rock-salt PbTe (Fm-3m), +0.8% biaxial strain in the (111) plane | GW (G0W0@PBE) | calculated band gap E$_{g}$: 0.8 eV; vs experiment: unstrained PbTe (NaCl type, Fm-3m): band gap = 0.29 eV (at L)
Al$_{3}$NiRu$_{2}$ (Pmmm), +1.5% [100] uniaxial strain | PBE | longest center-to-vertex distance in the Ru coordination polyhedron: 3.079 Å | average transverse strain: -0.415 %
Rb3La2P3 (R-3m) | revPBE | formation enthalpy: -0.5 eV/atom
SSeZr (P3m1) | rev-vdW-DF2 | crystallographic density D$_{x}$: 4.709 g/cc | mean nearest-neighbour distance: 2.608 Å | unit-cell edge length a: 3.709 Å | c lattice constant: 5.986 Å | avg. NN distance at the Zr site (6 neighbors): 2.632 Å
In2B5AlN8 (P3m1), -2% biaxial strain in the (0001) plane | PBE | calculated band gap E$_{g}$: 0.0 eV
KN$_{2}$O$_{8}$Sb (R$\bar{3}$), (0001) biaxial strain, ε = -3% | PBE | energy relative to the unstrained structure: 9.820 meV per atom | ⟨σ$_{∥}$⟩ (tension positive): -4.358 GPa
NbY$_{2}$Zr (Pmm2) | PBEsol | V/N: 24 Å3/atom
indium(III) oxide (R$\bar{3}$c), same cell size and shape as Ti$_{2}$O$_{3}$ | LDA | mean nearest-neighbour distance: 1.949 Å | avg. NN distance at the In site (6 neighbors): 2.018 Å
C$_{2}$Ge$_{2}$Si$_{3}$Ta (Cm) | PBEsol | V/N: 14 Å3/atom
Al$_{6}$NbTa (C2/m) | PET-MAD-S 1.6 (machine-learned potential) | V/N: 16 Å3/atom
AlGa$_{2}$N$_{3}$ (P6$_{3}$mc) | r²SCAN | V/N: 11 Å3/atom
AlGaInP$_{3}$ (P3m1), (11$\bar{2}$0) biaxial strain, ε = +0.75% | LDA | calculated band gap E$_{g}$: 1.0 eV
O$_{9}$TeW$_{2}$ (P$\bar{3}$m1) | PBEsol | calculated minimum direct band gap: 1.969 eV
CaGeHNi (P4/nmm), under biaxial strain of +1% in the (100) plane, other dimensions fixed | PET-OMat-S (machine-learned potential) | energy relative to the unstrained structure: 1.156 meV per atom | ⟨σ$_{∥}$⟩ (tension positive): 1.220 GPa
aluminum (Fm$\bar{3}$m) | PBE | C$_{44}$: 37.71 GPa | Hill-averaged Poisson ratio: 0.317 | longitudinal sound speed in the polycrystalline material: 6.783 km s⁻¹ | transverse elastic wave velocity in the polycrystal: 3.513 km s⁻¹ | Debye temperature from elastic wave velocities: 459.3 K; vs experiment: C44 = 28.2 GPa (fcc, single crystal), Poisson's ratio = 0.34, longitudinal speed of sound = 6.42 km/s (approximate), transverse speed of sound = 3040 m/s (298 K, rolled), Debye temperature = 394 K (moderate-temperature value)
STeZn$_{2}$ (R3m) | RPBE | V/N: 26 Å3/atom
CoCuFe$_{2}$ (Pmmm) | PET-OMat-S (machine-learned potential) | V/N: 11 Å3/atom
ReRuV$_{2}$ (Fm$\bar{3}$m), same cell size and shape as Ta$_{2}$ReRu | PBE | mean nearest-neighbour distance: 2.761 Å | avg. NN distance at the V site (8 neighbors): 2.761 Å
PtRu$_{9}$ (P$\bar{6}$m2), under biaxial strain of -1.5% in the (10$\bar{1}$0) plane, other dimensions fixed | r²SCAN | density of states within about 0.2 eV of the Fermi energy: 0.809 states/eV per atom | ⟨σ$_{∥}$⟩ (tension positive): -12.95 GPa
Ag$_{4}$CuInSn$_{2}$ (Pm), (010) biaxial strain, ε = -2% | PET-OMat-S (machine-learned potential) | V/N: 20 Å3/atom
Co$_{2}$Cr$_{3}$LiO$_{8}$ (R3m) | PBE+U | formation enthalpy: -2.0 eV/atom
AuCu$_{2}$PtZn$_{4}$ (Pmmm) | SevenNet-l3i5 (machine-learned potential) | G$_{Hill}$: 23.48 GPa | Hill Young's modulus E$_{H}$: 66.59 GPa
S$_{5}$SeZr$_{3}$, two-dimensional crystal | PBEsol | mean nearest-neighbour distance: 2.555 Å | out-of-plane distance between the outermost atoms: 3.085 Å | unit-cell edge length a: 3.652 Å | avg. NN distance at the Zr site (6 neighbors): 2.570 Å
BaHfKNbO$_{6}$ (F$\bar{4}$3m) | r²SCAN | calculated minimum direct band gap: 2.921 eV